DFT results

In experiments on Tl2Cu(CO3)2 (P21/c), the volume is 14.33 Å³/atom (diffraction). thallium copper carbonate (#14) was studied in r²SCAN, where its mean atomic volume equals 14.4 Å³ per atom.

Within r²SCAN, Sc$_2$AuAl$_3$ (#166) is found to have a mean atomic volume of 17.9 Å³ per atom.

Within r²SCAN, Cr$_2$MnRh$_6$ (#12) is found to have a mean atomic volume of 13.6 Å³ per atom.

BaAlNbO$_5$ (#15) was studied in r²SCAN, where its mean atomic volume equals 14.1 Å³ per atom.

Within r2SCAN+rVV10, C14H10N4O6 (P21/c) is found to have a mean atomic volume of 9.6 Å³ per atom.

Within r2SCAN+rVV10, La8Sn3Bi3 (C2) is found to have a mean atomic volume of 33.8 Å³ per atom.

ordered RbBr$_{0.5}$Cl$_{0.5}$ (#166) was studied in r2SCAN+rVV10, where its mean atomic volume equals 37.5 Å³ per atom.

Within r²SCAN, V$_6$Fe$_5$Ru (#71) is found to have a mean atomic volume of 12.7 Å³ per atom.